Computed values

K2ClBr [R-3m] was studied in DFT (PBE), where its volume equals 35.1 Å³ per atom.
In experiments on Ru (P63/mmc) at ambient pressure, the volume is 13.55 Å³/atom (diffraction). Within WC, Ru (ruthenium metal) (at 8 GPa) is found to have a volume of 13.2 Å³ per atom.
perovskite potassium trifluorozincate [#221] was studied in PBE+U, where its highest zone-centre vibration of the computed cell equals 536.2 cm⁻¹.
Hf3N4 [I-43d] was studied in DFT (PBE), where its volume equals 15.6 Å³ per atom.